Q: What does MACE-MPA-0 (machine-learned potential) give for Re₄SiV₃ (space group Pmmm, #47) (remark: without LO-TO splitting)?
A: The highest phonon wavenumber at q = 0 (without LO–TO splitting) is 293 cm^-1.

Q: What does DFT-PBEsol give for Al₂Fe₉Ga (space group P3̄m1, #164)?
A: The ΔEf is -0.2 eV/atom.

Task: estimate the DFT-HSE06 result for Ca₂F₈Ge (space group C2/m, #12) (fixed Sr₂GeF₈ cell).
Answer: theoretical minimum direct energy gap 7.450 eV

Q: What does DFT-r2SCAN give for SrCaO2 (space group R-3m) (-2% biaxial strain in the (0001) plane)?
A: The cell volume per atom is 15 Å3/atom.

Measurements on AgTi (P4/mmm) find a volume of 17.17 Å³/atom (diffraction).
Task: estimate the PET-OMat-S (machine-learned potential) result for AgTi (space group Imma, #74).
Answer: cell volume per atom 17 Å3/atom

In experiments on C4H5F3O3 (P-1) at ambient pressure, the volume is 9.98 Å³/atom (100 K, diffraction).
Q: What does r2SCAN+D3(BJ) give for C₄H₅F₃O₃ (space group P1̄, #2) (at 6 GPa)?
A: The cell volume per atom is 8 Å3/atom.

Q: What does MS1 give for As₂Bi₃SbY₆ (space group C2/m, #12) (-3% uniaxial strain parallel to [100])?
A: The electronic density of states near the Fermi level (within about 0.4 eV) is 0.148 states/eV per atom.

Q: What does SevenNet-l3i5 (machine-learned potential) give for Au₃Cu₄In₂ (space group C2/m, #12)?
A: The isotropic shear modulus μ (Hill approximation) is 13.72 GPa, the VRH-averaged elastic modulus E is 39.53 GPa, the Poisson's ratio (Hill) is 0.440, the speed of sound (longitudinal, polycrystalline) is 3.231 km s⁻¹, the transverse sound velocity vt of the polycrystalline aggregate is 1.057 km s⁻¹ and the Debye temperature ΘD from the average sound velocity is 141.7 K.